Computed values

| Compound | Space group | Case | Theory | Result | expt. |
|---|---|---|---|---|---|
| TiRu3RhAl3 | Amm2 | - | PBEsol | mean density of states in a window of roughly ±0.2 eV centred on EF 0.500 states/eV per atom; modulus of rigidity (Hill average) 116.8 GPa; Hill-averaged Young's modulus 298.2 GPa; Voigt-Reuss-Hill Poisson ratio ν_VRH 0.276; polycrystalline P-wave velocity 6.753 km s⁻¹; transverse elastic wave velocity in the polycrystal 3.754 km s⁻¹ | - |
| NaNCO | R3m | - | r2SCAN+rVV10 | hole eff. mass (directional harmonic avg.) 2.204 m0 | - |
| GaIn2ScN4 | C2/m, no. 12 | (010)-plane biaxial strain: +1.5% | PET-MAD-S 1.6 (machine-learned potential) | cell volume per atom 11.7 A^3/atom | - |
| Ru2Si3 | P-3m1, no. 164 | - | HSE06 | cell volume per atom 13.8 A^3/atom | Ru2Si3 (P-4c2): volume = 13.47 Å³/atom (diffraction) |
| RhZnScO4 | Imma, no. 74 | - | vdW-DF2 | cell volume per atom 12.3 A^3/atom | - |
| TaZrVO6 | P4_2nm, no. 102 | - | PET-OMat-S (machine-learned potential) | C44 59.29 GPa; Voigt-Reuss-Hill Poisson ratio ν_VRH 0.325; polycrystalline P-wave velocity 6.917 km s⁻¹; transverse elastic wave velocity in the polycrystal 3.522 km s⁻¹; ΘD (elastic) 512.5 K | - |
| ordered Ta0.5Nb0.5As2 | Cm, no. 8 | uniaxial strain ε = -1.5% along [001] | SCAN | calculated Eg 0.00 eV | - |
| Cu2AgFrTeSe | Cm, no. 8 | superlattice with a 1 + 1 repeat | PBEsol | bulk modulus K 16 GPa | - |
| GaCuRu | P4/nmm, no. 129 | - | PBEsol | calculated Eg 0.00 eV | - |
| MoCuNi2 | I4/mmm | on the lattice of MoPtNi2 | r2SCAN | calculated Eg 0.00 eV | - |
| Hf8CoRhZn2 | I4/mmm | - | LDA | net spin moment 0.00 Bohr magnetons per atom | - |
| GaInS2Se | Cm, no. 8 | ε_biax = +2.25% in the (001) plane, all other strains zero | HSE06 | calculated Eg 1.35 eV | - |